First-principles data

Q: What does PBEsol give for MnNiSSe (space group Pmc21) (+0.5% uniaxial strain along [100])?
A: The net magnetic moment μ is 0.8 μB/atom.

Q: What does PBE give for V4W4SnSi3 (space group P-43m)?
A: The net magnetic moment μ is 0.3 μB/atom.

Q: What does WC give for CsMn2P2 (space group #139) (spins ferromagnetic)?
A: The net magnetic moment μ is 0.7 μB/atom.

Q: What does PBEsol give for Fe2PtNi (space group #47)?
A: The net magnetic moment μ is 1.6 μB/atom.

Q: What does LDA give for Ca2FeSnO6 (space group P4/mmm) (on the lattice of Sr2FeSnO6)?
A: The net magnetic moment μ is 0.3 μB/atom.

Q: What does PBEsol give for SrY2CoO5 (space group #71) (remark: doubtful: the k-mesh, or the interpolation on it, may be too coarse)?
A: The net magnetic moment μ is 0.2 μB/atom.

Q: What does PBEsol give for HfVO4 (space group #123) (at 6 GPa)?
A: The net magnetic moment μ is 0.2 μB/atom.

Q: What does rev-vdW-DF2 give for Fe2OSeI2 (space group #99)?
A: The net magnetic moment μ is 0.7 μB/atom.

Task: estimate the PBE result for MnHgS2 (space group #156) (on the lattice of CdHgS2).
Answer: net magnetic moment μ 1.2 μB/atom

Q: What does PBE give for NiPd (space group #164) (-0.75% uniaxial strain along [1-100])?
A: The net magnetic moment μ is 0.5 μB/atom.

Task: estimate the optB88-vdW result for VBrCl (space group #8) (+0.5% uniaxial strain along [100]).
Answer: net magnetic moment μ 0.0 μB/atom

In experiments on unstrained Fe0.2Co0.8 (alloy), the saturation moment per atom is 1.95 μB.
Task: estimate the PBE result for FeCo4 (space group #139) (-1% uniaxial strain along [100]).
Answer: net magnetic moment μ 1.8 μB/atom

Task: estimate the PBE result for K2ReF4Cl2 (space group P4/mmm) (at 4.5 GPa).
Answer: net magnetic moment μ 0.3 μB/atom

Q: What does LAK give for CaCrMoO6 (space group #149)?
A: The net magnetic moment μ is 0.2 μB/atom.

Task: estimate the LDA result for LiFeNbO4 (space group #74).
Answer: net magnetic moment μ 0.6 μB/atom

Q: What does PBEsol give for Bi2FeAlO6 (space group #123) (at 3 GPa) (remark: doubtful)?
A: The net magnetic moment μ is 0.2 μB/atom.

Q: What does LDA give for MnFePd3Co3 (space group #38)?
A: The net magnetic moment μ is 1.5 μB/atom.

Q: What does rSCAN give for Ti2AlRuO6 (space group #146)?
A: The net magnetic moment μ is 0.1 μB/atom.

Q: What does r2SCAN give for Tl2KVF6 (space group Fm-3m)?
A: The net magnetic moment μ is 0.2 μB/atom.

In the lab, Fe3Sn (P63/mmc) shows a saturation moment per atom of 1.7 μB (single crystal, 2 K, SQUID magnetometry).
Task: estimate the WC result for Fe3Sn (space group #194) (spins alternating (0001) planes).
Answer: net magnetic moment μ 0.0 μB/atom

Task: estimate the r2SCAN result for a sheet of CrGaS2Cl2.
Answer: net magnetic moment μ 0.5 μB/atom

Task: estimate the PBEsol result for PdFe2 (space group #69) (on the lattice of MnFe2).
Answer: net magnetic moment μ 1.7 μB/atom

As measured, Ni3Al (Pm-3m) has a saturation moment per atom of 0.0563 μB (magnetization measurement).
Q: What does r2SCAN give for L12 Ni3Al?
A: The net magnetic moment μ is 0.2 μB/atom.

Q: What does PBEsol give for CeAgCuGe2 (space group #119) (+0.5% biaxial strain in the (001) plane)?
A: The net magnetic moment μ is 0.1 μB/atom.